At the DFT-LDA level, trigonal Zn<sub>3</sub>STe<sub>2</sub> (P3m1) shows a formation energy of -0.35 eV/atom.
According to MACE-MPA-0 (machine-learned potential), SrMoS3 (Pm-3m) (at 1.5 GPa) has a volume of 21.5 Å³/atom.
According to MACE-MPA-0 (machine-learned potential), trigonal Fe<sub>3</sub>Co<sub>3</sub>Ni<sub>4</sub> (P3m1) has an elastic constant C44 of 55.56 GPa, a Poisson's ratio (Hill average) of 0.326, a longitudinal speed of sound in a polycrystal of 5.635 km/s, a transverse speed of sound in a polycrystal of 2.865 km/s and an elastic Debye temperature of 426.0 K.
At the r2SCAN+rVV10 level, Ba3SrNi2P2O12 (P-4m2) shows a density of states within about 0.4 eV of the Fermi level of 0.446 states/eV per atom, a spin polarisation near the Fermi level of -65.62 % and a largest spin moment on one atom of 1.744 μB.
According to r²SCAN, orthorhombic BaSr<sub>3</sub>O<sub>3</sub> (Imm2) (remark: doubtful) has an electron effective mass of 0.34 m_e.
At the HSE level, orthorhombic CsUZrTe<sub>5</sub> (Pmma) (remark: doubtful) shows a magnetic moment of 0.23 μB/atom.
At the PBEsol+SOC level, L10 RhMn (P4/mmm) shows a magnetic moment of 0.00 μB/atom.
According to r²SCAN, Ru2Hf2C3 (C2/m) has a shortest distance from Hf to its first shell of neighbours of 2.254 Å and a longest distance from Hf to its first shell of neighbours of 2.312 Å.
According to rMGGAC, trigonal VW<sub>3</sub>Se<sub>7</sub>Te (P3m1) has a magnetic moment of 0.08 μB/atom.
According to r2SCAN+D3(BJ), monoclinic C<sub>10</sub>H<sub>8</sub>N<sub>2</sub> (P2<sub>1</sub>/c) (uniaxial strain ε = +3% along [001]) has a theoretical band gap of 3.35 eV.
According to r²SCAN, triclinic TlC<sub>4</sub>O<sub>2</sub>F<sub>2</sub> (P-1) (uniaxial strain ε = -0.75% along [010]) has a lattice constant a of 3.668 Å, a lattice constant b of 6.732 Å, a lattice constant c of 10.16 Å, a density of 4.474 g/cm³, a mean distance to the nearest neighbour of 1.483 Å and a shortest distance from Tl to its first shell of neighbours of 2.780 Å. In the lab, TlC4O2F2 (P-1) shows a = 3.718, b = 6.76, c = 10.202 Å (293 K, X-ray diffraction, on the paper's own axes).
According to GGA-PBEsol, tetragonal V<sub>3</sub>Ru<sub>2</sub> (P4/mmm) ((110) in-plane biaxial strain of -1%) has a density of states within about 0.2 eV of the Fermi level of 1.083 states/eV per atom and a mean in-plane stress, positive in tension of -4.400 GPa.
At the SCAN+rVV10 level, cubic NiCo (Pm-3m) shows a volume of 10.9 Å³/atom.
At the HSE level, rhombohedral HfZr<sub>7</sub>C<sub>4</sub>As (R3m) shows a theoretical band gap of 0.00 eV.
At the MACE-MPA-0 (machine-learned potential) level, tetragonal strontium peroxide (SrO<sub>2</sub>) (I4/mmm) (uniaxial strain ε = -1% along [100]) shows a volume of 14.7 Å³/atom. When unstrained SrO2 (I4/mmm) is measured, the volume is 13.76 Å³/atom (diffraction).
At the r²SCAN level, tetragonal Mg<sub>2</sub>Ti<sub>2</sub>Ir<sub>2</sub>InAl (P-4m2) ((001) biaxial strain, ε<sub>∥</sub> = +1%, ε<sub>⊥</sub> = 0) shows a hole mass (harmonic mean over directions) of 0.669 m_e, a median energy of the optical transitions of 2.621 eV, an energy relative to the unstrained cell of 2.930 meV/atom and a mean in-plane stress, positive in tension of 3.126 GPa.
According to LAK, hexagonal Cd<sub>3</sub>PtGa<sub>3</sub>Ge<sub>2</sub> (P-62m) (under 9 GPa) has a volume of 18.1 Å³/atom.
According to r²SCAN, TaV7 (I4/mmm) (at 4 GPa) has a theoretical band gap of 0.00 eV.
At the r2SCAN+D3(BJ) level, Sc2GeCl2 (R-3m) (on the lattice of Y2GeCl2) shows a mean distance to the nearest neighbour of 2.748 Å and a mean distance from the Sc site to its 6 nearest neighbours of 2.756 Å.
At the HSE level, orthorhombic Fe<sub>4</sub>CoNi<sub>2</sub> (Fmm2) ((001) in-plane biaxial strain of +2%) shows a density of states within about 0.2 eV of the Fermi level of 0.348 states/eV per atom, a spin polarisation near the Fermi level of -36.74 % and a largest spin moment on one atom of 3.073 μB.
According to GGA-PBEsol, orthorhombic Al<sub>5</sub>Sb<sub>3</sub>Te<sub>3</sub> (Pmm2) has an electron effective mass of 0.20 m_e.
According to HSE, CaBi2O6 (P-31m) (+1% biaxial strain in the (10-10) plane, other dimensions held) has a theoretical band gap of 2.68 eV.
At the GGA-PBEsol level, La2S2HF (Ama2) shows a static dielectric constant of 17.0.
At the r²SCAN level, tetragonal ordered Sn<sub>0.5</sub>Si<sub>6.5</sub>Pb (P-42m) ((001) biaxial strain, ε<sub>∥</sub> = +2.4%, ε<sub>⊥</sub> = 0) shows an energy relative to the unstrained cell of 14.12 meV/atom and a mean in-plane stress, positive in tension of 3.887 GPa.